NaB(OH)4 (P21/c): theory against experiment

Volume. Calculations give 8.197 Å³/atom with PET-OMAD-S+D3(BJ) (machine-learned potential), 8.39 Å³/atom with r²SCAN+rVV10 and 8.562 Å³/atom with PBE+D3(BJ). Experiment gives 8.88 Å³/atom (diffraction).